First-principles data

PBE gives Br incorporated on the O sublattice (site 1 of 4) in ordered LuTa0.5Nb0.5O4 [P2] (1 in 16) a net spin magnetic moment per cell of 1 Bohr magnetons and a largest local magnetic moment (spin contribution) of 0.368 Bohr magnetons.
PBE+rVV10L predicts that ordered Si0.5Ge0.5(11-20) [P3m1] (7.9 Å film, hydrogen-capped) has an electron affinity χ of 3.42 eV.
SevenNet-l3i5 (machine-learned potential) predicts that a freestanding sheet of Hf2ZrSeS5 has an average in-plane Young's modulus Y2D of 62.66 N/m.
MACE-MPA-0 (machine-learned potential) gives a neutral Cd-on-Mg antisite defect in ordered Mg0.25Cd0.25Zn0.5O [Pm] (32-atom cell, from the pure elements) a ΔEf of 3.23 eV.
LDA gives the (11-20) surface of ScGaN2 [R-3m] (7.7 Å film) a specific surface energy of 2.60 J/m^2.
PET-OMat-S (machine-learned potential) gives the manganese cobalt nickel phosphide Mn2CoNiP2 [P21/m] an incompressibility of 175 GPa.
PBEsol predicts that a neutral F vacancy in rutile FeF2 [P42/mnm] (24-atom cell) has a mean radial shift ⟨Δr⟩ of the defect's first neighbours (negative if inward) of -0.095 Å and a maximum host-atom displacement of 0.137 Å.
PBE+D3(BJ) gives the neutral Zr self-interstitial in zirconium nitride chloride [R-3m] (24-atom cell) a maximum host-atom displacement of 0.136 Å.
HSE06@PBE predicts that ordered In0.5Ga0.5N(11-20) [P3m1] (6.7 Å film) has a computed E_gap of 1.79 eV. Experiment gives In0.5Ga0.5N (alloy, wurtzite, P63mc) a band gap of 1.75 eV (film, 295 K, optical absorption).
PBE predicts that the (100) surface of InGa2N3 [Cmc21] (5.0 Å film) has an average nearest-neighbor distance of 1.922 Å, an extent of the slab's atomic coordinates along the surface normal of 3.606 Å and a separation of the closest pair of atoms of 1.852 Å.
PBEsol gives the (110) surface of Nb [Im-3m] (4.7 Å film) (remark: doubtful: it includes the strain energy of another functional's geometry) a specific surface energy of 2.33 J/m^2. Measurements on Nb (Im-3m) find a mean surface energy of 2.1 J/m² (high temperature, printed temperature unit doubtful).
MACE-MPA-0+D3(BJ) (machine-learned potential) gives Ir incorporated on the Fe sublattice in marcasite-type iron diselenide (1 in 8) a ΔE_sub of 0.49 eV.
HSE06 gives Bi3Te2Se [P3m1] a computed max. energy gap near EF of 0.409 eV and a computed energy separation between the highest filled and lowest empty states of 0.409 eV.
PET-MAD-S 1.6 (machine-learned potential) predicts that the gallium vanadium selenide GaVSe4 [I-4] has an E_f of -0.58 eV/atom.
PBEsol predicts that intermetallic Pt2Sn3(0001) [P63/mmc] (19.5 Å film) has an average nearest-neighbor distance of 2.719 Å, an extent of the slab's atomic coordinates along the surface normal of 17.58 Å and a separation of the closest pair of atoms of 2.678 Å.
WC gives hcp Zn [P63/mmc] a DOS near EF (about ±0.4 eV) of 0.192 states/eV per atom.
r2SCAN+D3(BJ) gives a freestanding sheet of ordered InTe0.5Se0.5 [Cm] (1 layer) (remark: doubtful) an electron affinity χ of 4.00 eV.
PBEsol gives ordered Ta0.5Nb0.5As0.5P0.5(100) [Imm2] (10.1 Å film) an average nearest-neighbor distance of 2.486 Å, an extent of the slab's atomic coordinates along the surface normal of 8.726 Å and a separation of the closest pair of atoms of 2.359 Å.
PBE gives P incorporated on the Si sublattice (site 1 of 5) in ordered Ge0.375Si0.625 [P3m1] (under -3% of biaxial strain in the (0001) plane, 1 in 20) a ΔE_sub of 0.28 eV.
PBE gives a sheet of VMn3O8 [R-3m] (2 layers) a DOS near EF (about ±0.2 eV) of 0.285 states/eV per atom, a spin polarization near the Fermi level of 64.60 % and a largest local magnetic moment (spin contribution) of 2.841 Bohr magnetons.
PBEsol gives P incorporated on the O sublattice in rutile-type iridium oxide (1 in 16) (remark: doubtful: it includes the strain energy of another functional's geometry) a ΔE_sub of 2.41 eV.
PBEsol gives a neutral vacancy on the O sublattice in tetragonal rutile tin dioxide (24-atom cell) a mean radial shift ⟨Δr⟩ of the defect's first neighbours (negative if inward) of -0.060 Å and a maximum host-atom displacement of 0.076 Å.
GFN1-xTB (tight binding) gives rock-salt germanium carbide [Fm-3m] an incompressibility of 171 GPa.
PBE predicts that intermetallic CoCu(100) [C2/m] (20.6 Å film) has a DOS near EF (about ±0.2 eV) of 0.973 states/eV per atom, a spin polarization near the Fermi level of -65.66 % and a largest local magnetic moment (spin contribution) of 1.720 Bohr magnetons.